Q: What does r2SCAN+rVV10 give for zincblende Al0.67Sc0.33N with 8.33% In cation substitution (stress-free, one quasi-random Al28Sc16In4N48 cell) (remark: not checked against measurements)?
A: The a is 4.580 Å.

Experimentally, MgRh (Pm-3m) has a = 3.099 Å (diffraction).
Task: estimate the RPBE result for B2 MgRh.
Answer: lattice constant a 3.153 Å

Task: estimate the r2SCAN+rVV10 result for the 180° domain wall parallel to (10-10) in Ga0.815Sc0.185N (wurtzite, P6_3mc) (the zigzag inversion boundary IDB*, one random arrangement of 216 sites).
Answer: a-axis lattice parameter (single domain) 3.242 Å and c-axis lattice constant of the single-domain state 5.199 Å

In the lab, CTi (Fm-3m) shows a = 4.32 Å.
Task: estimate the r²SCAN result for B1 CTi.
Answer: lattice constant a 4.3276 Å

Task: estimate the r2SCAN+rVV10 result for SrHfO3 perovskite with 2 Al on Hf sites and 1 oxygen vacancy per 8 f.u. (lowest arrangement found, stress-free, space group Amm2, pseudocubic axes a ≤ b ≤ c) (remark: not checked against measurements).
Answer: lattice constant a 3.999 Å, unit-cell edge length b 3.999 Å, unit-cell dimension c 4.029 Å, formula-unit volume 64.45 Å³, average cation–anion–cation bond angle between linked octahedra 160.3 deg and max. cell-angle deviation from 90° 0.1 deg

Task: estimate the LDA result for rocksalt-structured AlN with substitutional B at a cation fraction of 4.17% (stress-free, one quasi-random Al46B2N48 cell) (remark: not checked against measurements).
Answer: a 4.014 Å

Q: What does LDA give for hexagonal wurtzite AlN with a cation-site Ca fraction of 2.08% and an anion-site O fraction of 2.08% (stress-free, one quasi-random Al47CaN47O cell) (remark: not checked against measurements)?
A: The a is 3.101 Å and the cell length c is 4.952 Å.

Experiment gives PtCd0.5Zn0.5 (P4/mmm) a = 2.9, c = 7.24 Å (diffraction).
Task: estimate the RPBE result for ordered PtCd0.5Zn0.5 (P4/mmm, No. 123).
Answer: lattice constant a 2.977 Å and cell length c 7.422 Å

Q: What does r2SCAN+rVV10 give for layered hexagonal (held flat) Al0.67Sc0.33N with compensating vacancies on 2.08% of the cation sites and compensating vacancies on 2.08% of the N sites (stress-free, one quasi-random Al31Sc16N47 cell)?
A: The a is 3.432 Å and the cell length c is 4.293 Å.

When LaSe (Fm-3m) is measured, a = 6.063 Å (X-ray diffraction).
Q: What does PBEsol give for NaCl-type LaSe (remark: without dispersion, so weakly bound layers or chains may lie too far apart)?
A: The lattice constant a is 6.021 Å.

Q: What does r2SCAN+rVV10 give for polar orthorhombic (Pca21) Hf0.5Zr0.5O2 with Co on 9.38% of the cation sites and compensating vacancies on 4.69% of the O sites (stress-free, one quasi-random Zr15Hf14Co3O61 cell) (remark: not checked against measurements)?
A: The a is 5.203 Å, the cell parameter b is 5.042 Å and the cell length c is 5.065 Å.

Q: What does PBEsol give for layered hexagonal (held flat) AlN with Cr on 16.7% of the cation sites (stress-free, one quasi-random Al40Cr8N48 cell) (remark: not checked against measurements; an electronic state is unsure)?
A: The a is 3.330 Å and the cell length c is 4.120 Å.